1. K₃Lu₅O₉ [P3̄1m]: DFT-HSE06 calculated energy band gap 5.49 eV
2. Al₃B₂P₅O₂₀ [C2]: DFT-r2SCAN mean atomic volume 12.9 Å³/atom
3. CuSnO3 [P-1]: DFT-r2SCAN net spin moment 0.00 μB/atom
4. Sc₃HgN [Pm3̄m]: DFT-PBE density 6.61 g/cm³, formation energy with respect to competing phases -144 meV/atom, crystal binding energy relative to isolated atoms 4.65 eV atom⁻¹, DOS at EF 0.24 per eV per atom
5. SrBC2I [P21]: DFT-r2SCAN net spin moment 0.00 μB/atom
6. NiMn2Cr2Se6 [R-3]: DFT-r2SCAN largest atom-resolved magnetic moment 4.28 μB, energetic preference for ferromagnetism over the lowest-lying alternative ordering -75 meV per magnetic atom
7. Cs₂MoCl₄ [P4/mmm]: r2SCAN+U+rVV10 density 3.20 g/cm³, formation energy with respect to competing phases 94 meV/atom
8. disodium ditungstate [Cm]: r2SCAN+U mean atomic volume 13.6 Å³/atom; vs measured: Na2W2O7 (Cmce): volume 14.36 Å³/atom (diffraction)
9. VFeCoBe [F4̄3m]: DFT-r2SCAN formation enthalpy -0.18 eV atom⁻¹
10. Li₂TiN₂ [P3̄m1]: DFT-PBE net spin moment 0.00 μB/atom
11. CsFeCrF₇ [P2₁]: r2SCAN+U mean atomic volume 15.0 Å³/atom
12. Rb₂KBF₆ [Fm3̄m]: DFT-r2SCAN mean atomic volume 14.5 Å³/atom
13. RbCuCrS₄ [I4̄]: DFT-r2SCAN density 3.27 g/cm³, formation energy with respect to competing phases 88 meV/atom, crystal binding energy relative to isolated atoms 3.59 eV atom⁻¹
14. Sm₂AgIn₃ [P3m1]: DFT-r2SCAN density 8.11 g/cm³, formation energy with respect to competing phases -21 meV/atom, DOS at EF 0.16 per eV per atom
15. SrRh₂Zn₂ [I4/mmm]: DFT-PBE density 7.21 g/cm³, formation energy with respect to competing phases 5 meV/atom, crystal binding energy relative to isolated atoms 3.37 eV atom⁻¹, DOS at EF 0.41 per eV per atom
16. NaAlSiS₄ [I4̄]: DFT-r2SCAN density 2.08 g/cm³, formation energy with respect to competing phases 20 meV/atom, crystal binding energy relative to isolated atoms 4.16 eV atom⁻¹
17. ZrNbTe₂I₂ [Imm2]: r2SCAN+rVV10 calculated energy band gap 0.65 eV
18. Ca(OH)₂·H₂O [Pm]: r2SCAN+rVV10 formation enthalpy -1.66 eV atom⁻¹
19. Sr₂TaVO₆ [C2/m]: r2SCAN+U net spin moment 0.00 μB/atom
20. Cs₅AgSn₄ [I4̄m2]: DFT-PBE density 3.22 g/cm³, crystal binding energy relative to isolated atoms 2.02 eV atom⁻¹
21. Ba3SrCuO5 [Cmcm]: DFT-r2SCAN calculated minimum direct band gap 1.17 eV
22. Sb₂Te₂S [P2₁/m]: r2SCAN+rVV10 formation enthalpy -0.17 eV atom⁻¹
23. NaBeFeO3 [Cc]: r2SCAN+U density 3.52 g/cm³, formation energy with respect to competing phases 61 meV/atom
24. LaScSe₃ [Pnma]: r2SCAN+rVV10 mean atomic volume 25.6 Å³/atom